{"formula": "mercury scandium gold silicide HgScAu₂Si₂", "sg": "P-6m2", "case": "ε_biax = +4.5% in the (0001) plane", "xc": "PBEsol", "remark": "without LO-TO splitting", "highest zone-center phonon frequency [cm⁻¹]": 279}
{"formula": "MgVPO₂F₈", "sg": "Cm", "xc": "PET-OMat-S+D3(BJ) (machine-learned potential)", "lowest optical phonon at the zone centre (negative if imaginary) [cm⁻¹]": 40.06}
{"formula": "β-Mg2P2O7", "sg": "C2/m", "xc": "PBEsol", "elastic Debye temperature [K]": 696.1}
{"formula": "strontium silver lead germanide SrAg₂PbGe", "sg": "Imm2", "xc": "r2SCAN", "density of states within about 0.2 eV of the Fermi level [states/eV per atom]": 0.294}
{"formula": "radium tin oxide RaSnO₃", "sg": "Pm-3m", "xc": "HSE06", "remark": "doubtful", "hole mass (harmonic mean over directions) [m_e]": 1.065}
{"formula": "yttrium nickel arsenide YNiAs", "sg": "P6₃/mmc", "xc": "WC", "formation energy [eV per atom]": -1.12}
{"formula": "Rb2InBiI6", "sg": "R-3", "case": "-3.6% biaxial strain in the (11-20) plane", "xc": "PBEsol", "remark": "without LO-TO splitting", "highest zone-center phonon frequency [cm⁻¹]": 116}
{"formula": "Sc-Pt-Zn compound ScPt₂Zn₃", "sg": "P6/mmm", "xc": "r2SCAN+D3(BJ)", "volume [Å³ per atom]": 15.8}
{"formula": "B11 TiAg", "sg": "P4/nmm", "case": "+2.4% shear deformation between [100] and [001]", "xc": "PBEsol", "density of states within about 0.2 eV of the Fermi level [states/eV per atom]": 0.466, "mean Fermi velocity [10⁵ m/s]": 3.852, "energy relative to the unstrained cell [meV/atom]": 1.988, "shear stress [GPa]": 1.597}
{"formula": "ordered FrCs₃Te₁.₅Se₀.₅", "sg": "Fmm2", "xc": "r2SCAN", "mean electron effective mass [electron masses]": 0.32}
{"formula": "CsCl-type LiTl", "experiment": "volume = 20.27 Å³/atom (diffraction)", "xc": "r2SCAN", "volume [Å³ per atom]": 20.5}
{"formula": "Ba₃TiS₄O", "sg": "R3m", "xc": "PBEsol", "lowest optical phonon at the zone centre (negative if imaginary) [cm⁻¹]": 25.98, "mean electronic relative permittivity": 5.090, "long-wavelength refractive index (mean over directions)": 2.256, "birefringence (extraordinary less ordinary index)": -0.192}